Calculated properties

Q: What does r2SCAN, from the optical spectrum give for orthorhombic Ho$_{4}$GeSi$_{3}$ (Pmm2, no. 25)?
A: The intraband plasma frequency is 3.87 eV.

Q: What does r2SCAN meta-GGA give for the (100) surface of SnGeO4 (I-4)?
A: The ionization potential (IP) is 8.45 eV.

Q: What does r2SCAN+rVV10 give for cubic MgZn$_{3}$S$_{4}$ (P-43m, no. 215)?
A: The D$_{calc}$ is 3.60 g cm⁻³, the ΔE vs. competing phases is 27 meV per atom and the cohesive energy is 3.52 eV per atom.

Q: What does r2SCAN meta-GGA give for monoclinic Hf$_{6}$C$_{5}$N (C2/m, no. 12)?
A: The median-to-maximum ratio of the plasma frequencies along the three principal axes is 0.98, the solar absorptance α$_{s}$ (flat surface) is 56 %, the light transmittance τ$_{v}$ of a layer of thickness 200 nm under daylight illumination is 0.00 %, the −ε′/ε″ (555 nm) is 0.00, the reflectance at 555 nm is 39 % and the reflectance contrast between polarisations at 555 nm is 0 points.

Q: What does HSE06 hybrid DFT give for orthorhombic Sr$_{6}$Fe(CN$_{2}$)$_{2}$N$_{3}$ (P2$_{1}$2$_{1}$2, no. 18)?
A: The calculated direct band gap is 1.68 eV.

Task: estimate the DFT (PBEsol) result for tetragonal La$_{2}$Te (I4/mmm, no. 139).
Answer: magnetization M 0.00 μB/atom

Task: estimate the HSE06 hybrid DFT result for orthorhombic Zn$_{2}$TaN$_{3}$ (Cmc2$_{1}$, no. 36).
Answer: κ$_{L}$ along the highest-κ$_{L}$ direction (HSE06, 300 K) 24.06 W/mK

Task: estimate the r2SCAN meta-GGA result for hexagonal InTi$_{3}$N$_{2}$ (20-21) (P6$_{3}$/mmc, no. 194).
Answer: surface formation energy 1.64 J m-2

In experiments on RhSb2 (P21/c), the density is 8.867 g/cm³ (arsenopyrite, 298 K).
Task: estimate the optB86b-vdW result for monoclinic RhSb$_{2}$ (P2$_{1}$/c, no. 14).
Answer: D$_{calc}$ 8.64 g cm⁻³, ΔE vs. competing phases -46 meV per atom and electronic DOS g(E$_{F}$) 0.04 per eV per atom

Q: What does HSE06 hybrid DFT give for monoclinic SrAgO$_{2}$ (C2/m, no. 12)?
A: The magnetization M is 0.00 μB/atom.

Q: What does r2SCAN+U give for MgV3O9 (C2/c)?
A: The bulk modulus B$_{0}$ is 28 GPa.

Task: estimate the phonons alone in r2SCAN, at 300 K result for orthorhombic Sr$_{2}$Rh$_{2}$Zn (Immm, no. 71).
Answer: electron λ$_{mfp}$ (300 K, r2SCAN) 11.3 nm

Task: estimate the G0W0 from r2SCAN result for spinel Y$_{2}$CdS$_{4}$ (Fd-3m, no. 227).
Answer: onset energy of fast electron-initiated impact ionization (G0W0) 7.61 eV, calculated G0W0 band gap used for the impact ionization rates 2.70 eV, G0W0 onset of fast hole-initiated impact ionisation 11.4 eV and one-shot GW lifetime of electrons 15 eV above the bottom of the conduction band 0.72 fs

Q: What does r2SCAN meta-GGA give for Fe4Pt (I4/m)?
A: The cell volume per atom is 12.6 Å³/atom.

Task: estimate the r2SCAN+rVV10 result for tetragonal KIn$_{4}$ (I4/mmm, no. 139).
Answer: D$_{calc}$ 5.66 g cm⁻³, ΔE vs. competing phases -42 meV per atom, cohesive energy 2.54 eV per atom and electronic DOS g(E$_{F}$) 0.23 per eV per atom

Q: What does r2SCAN+U give for CuZn2TeO6 (Ibca)?
A: The bulk modulus B$_{0}$ is 163 GPa.

Task: estimate the r2SCAN meta-GGA result for orthorhombic La$_{2}$Pt$_{3}$Si$_{5}$ (Ibam, no. 72).
Answer: bulk modulus B$_{0}$ 141 GPa

Task: estimate the r2SCAN meta-GGA result for BiMg2GaN4 (Pmn21).
Answer: magnetization M 0.00 μB/atom

Q: What does r2SCAN meta-GGA give for tetragonal PbTe$_{2}$ (111) (I4/mcm, no. 140)?
A: The surface formation energy is 0.23 J m-2.

Q: What does r2SCAN meta-GGA give for BaTaSe3 (P63/mmc)?
A: The magnetization M is 0.00 μB/atom.

Q: What does r2SCAN+U give for rhombohedral Ni$_{3}$SeO$_{6}$ (R3, no. 146)?
A: The magnetization M is 0.00 μB/atom.

Q: What does r2SCAN+rVV10 give for orthorhombic Pb$_{2}$ZrS$_{4}$ (Pbam, no. 55)?
A: The D$_{calc}$ is 6.09 g cm⁻³, the ΔE vs. competing phases is 24 meV per atom and the cohesive energy is 4.62 eV per atom.

Q: What does r2SCAN meta-GGA give for Na2N2F (R-3m)?
A: The unscreened plasma frequency ω$_{p}$ from the r²SCAN functional is 2.40 eV, the line resistivity at 8 nm linewidth and 300 K (square cross-section, r2SCAN) is 47.1 μΩ cm, the phonon contribution to the electrical resistivity at 77 K (Ziman formula) is 8.68 μΩ cm, the r2SCAN Drude scattering time τ at 300 K is 16.6 fs, the phonon-limited temperature coefficient of resistivity α (r2SCAN, 300 K) is 0.358 % per K and the ρ$_{max}$/ρ$_{min}$ over crystal directions in r2SCAN is 30.32.

Task: estimate the AMSET without the carriers' screening of phonons (r2SCAN's bands fitted to HSE06's, with spin-orbit coupling) result for tetragonal Ga$_{4}$GeSb$_{2}$Se (I-42m, no. 121).
Answer: μ$_{h}$ (AMSET, 300 K) 361 cm2/V·s, p-type PF_max (AMSET, 300 K) 19.4 μW/(cm K²), Seebeck coefficient calculated with AMSET at 300 K and a hole concentration of 10¹⁹ cm⁻³ 227 μV/K, peak p-type ZT at 300 K with an assumed lattice thermal conductivity 0.39, AMSET hole mobility along the second-best axis at 300 K 381 cm2/V·s and 1/τ$_{POP}$ (holes, pure crystal, 300 K) 12.1 per ps

Task: estimate the r2SCAN meta-GGA result for cubic Fe$_{7}$Al (Im-3m, no. 229).
Answer: shear modulus μ 88 GPa and Young's modulus (Y) 225 GPa

Q: What does G0W0 with spin-orbit coupling give for Ga4GeSb2Te (I-42m)?
A: The calculated energy gap is 0.61 eV.

Q: What does HSE06 hybrid DFT give for monoclinic CuF$_{2}$?
A: The κ-weighted median phonon MFP (HSE06, BTE, 300 K) is 10.7 nm and the proportion of heat-carrying phonon scattering due to 4-phonon interactions at 300 K (Peierls-Boltzmann equation, HSE06 hybrid functional) is 15.8 %.

Task: estimate the r2SCAN+rVV10 result for hexagonal La$_{3}$MgBi$_{5}$ (P6$_{3}$/mcm, no. 193).
Answer: D$_{calc}$ 9.05 g cm⁻³, ΔE vs. competing phases 47 meV per atom, cohesive energy 3.91 eV per atom and electronic DOS g(E$_{F}$) 0.57 per eV per atom

Task: estimate the PBEsol, with the gap widened to HSE06's result for tetragonal YAgTe$_{2}$ (P-42$_{1}$m, no. 113).
Answer: high-frequency dielectric constant with the band gap corrected to the HSE06 value 9.7 and static dielectric constant ε$_{0}$ with a scissor correction to the HSE06 gap 20.0

Q: What does r2SCAN+U give for Ni3(AsO4)2 (Cmce) (remark: the magnetic order is undecided)?
A: The magnetization M is 0.15 μB/atom.

Task: estimate the r2SCAN meta-GGA result for cubic PtIn$_{6}$Ge$_{2}$O$_{9}$ (Fm-3m, no. 225).
Answer: D$_{calc}$ 7.56 g cm⁻³, ΔE vs. competing phases -27 meV per atom and cohesive energy 4.59 eV per atom

Measurements on Nb (Im-3m) find a volume of 18.56 Å³/atom (diffraction).
Task: estimate the r2SCAN meta-GGA result for bcc Nb.
Answer: cell volume per atom 18.0 Å³/atom